- (11-20) trigonal Sc2CS surface (P3m1), 5.6 Å slab: GGA-PBE E_vac − E_CBM 2.47 eV
- (100) tetragonal Au2SrAs2 surface (P4/nmm), 9.0 Å slab: GGA-PBE (remark: doubtful: it includes the strain energy of another functional's geometry) surface energy per unit area 0.56 J/m2
- (10-10) 2H delafossite copper gallium oxide surface, 12.7 Å slab: GGA-PBEsol calculated direct band gap 1.276 eV; vs measured: bulk CuGaO2 (Pna21): band gap 1.47 eV (powder, diffuse reflectance absorption edge)
- 1T-tin disulfide, 2D form, 4 layers thick: optB86b-vdW ionization potential 6.75 eV; vs measured: SnS2 (P-3m1): ionisation energy 6.44 eV (single crystal, 300 K, slight surface contamination, possible band bending, XPS)
- monoclinic ordered Ga0.6Al0.4N (Cm), neutral Ga vacancy (V_Ga) (site 1 of 3), 30 atoms per supercell: r²SCAN calculated largest energy gap near the Fermi level 1.749 eV, calculated E_LUMO − E_HOMO 0.683 eV; vs measured: Ga0.6Al0.4N (alloy, wurtzite, P63mc): band gap 4.22 eV (film, 295 K, optical transmission)
- monoclinic ordered Mg0.375Zn0.625O (Cm), Al incorporated on the Zn sublattice (Al_Zn) (site 4 of 4), 1 of 10 replaced: r²SCAN+D3(BJ) substitution energy E_sub -2.40 eV
- hexagonal ordered Hf0.5Zr0.5N (P-6m2): PET-OMat-S (machine-learned potential) bulk modulus B0 237 GPa
- trigonal Ru9W2Ta (P-3m1): PET-OMat-S (machine-learned potential) elastic stiffness constant C44 125.7 GPa, ω_max(Γ) of the simulation cell 227.0 cm-1